DFT results

Q: What does LDA give for Ga6PAs5 in C2 (+1% strain applied along the [100] axis)?
A: The hole effective mass m_h* harmonically averaged over directions is 0.057 m0.

Q: What does r2SCAN give for TiNbMo5 in Fmm2 (+1% strain applied along the [010] axis)?
A: The a is 3.164 Å, the lattice parameter b is 4.566 Å, the unit-cell parameter c is 31.29 Å, the ρ is 9.116 g/cc, the average nearest-neighbour interatomic distance is 2.708 Å and the shortest Ti–neighbor distance in the first coordination shell is 2.718 Å.

Q: What does GFN1-xTB (tight binding) give for W2SSe3 in P3m1?
A: The V/N is 18.3 Å³/atom.

Q: What does r2SCAN+SOC give for B2 TiCo in Pm-3m?
A: The net magnetic moment μ is 0.43 Bohr magnetons per atom.

Task: estimate the HSE06 result for Cr2ZrS4 in C2/m (ferromagnetic configuration).
Answer: net magnetic moment μ 1.06 Bohr magnetons per atom

Task: estimate the HSE06 result for Cd3BeS2Te2 in Pm.
Answer: computed energy band gap 1.28 eV

Task: estimate the PBEsol result for Zn2SiTe4 in I-42m.
Answer: conduction-band effective mass 0.53 m0

Task: estimate the r2SCAN result for Ta3Ag2 in I4/mmm.
Answer: ρ 14.33 g/cc, average nearest-neighbour interatomic distance 2.813 Å, a 3.360 Å, unit-cell parameter c 15.57 Å and mean distance between the silver site and the 14 closest atoms 3.031 Å

Q: What does HSE03 give for Pt3In in I4/mmm (+2.4% uniaxial strain along [110])?
A: The V/N is 16.3 Å³/atom.
Experiment gives unstrained Pt3In (Pm-3m) a volume of 15.86 Å³/atom (diffraction).

Q: What does PBEsol give for Cd3Sn2SSe4 in R3m?
A: The formation energy from the elements is -0.39 eV atom⁻¹.

Q: What does r2SCAN give for CrPtPdNi in P2/m (remark: not the ground state)?
A: The ρ is 12.29 g/cc, the average nearest-neighbour interatomic distance is 2.652 Å, the a is 4.512 Å, the lattice parameter b is 2.790 Å, the unit-cell parameter c is 4.678 Å and the angle between the a and c axes of the conventional cell is 108.9 degrees.

Task: estimate the HISS result for Sr3ZrTiRuO9 in Amm2.
Answer: net magnetic moment μ 0.13 Bohr magnetons per atom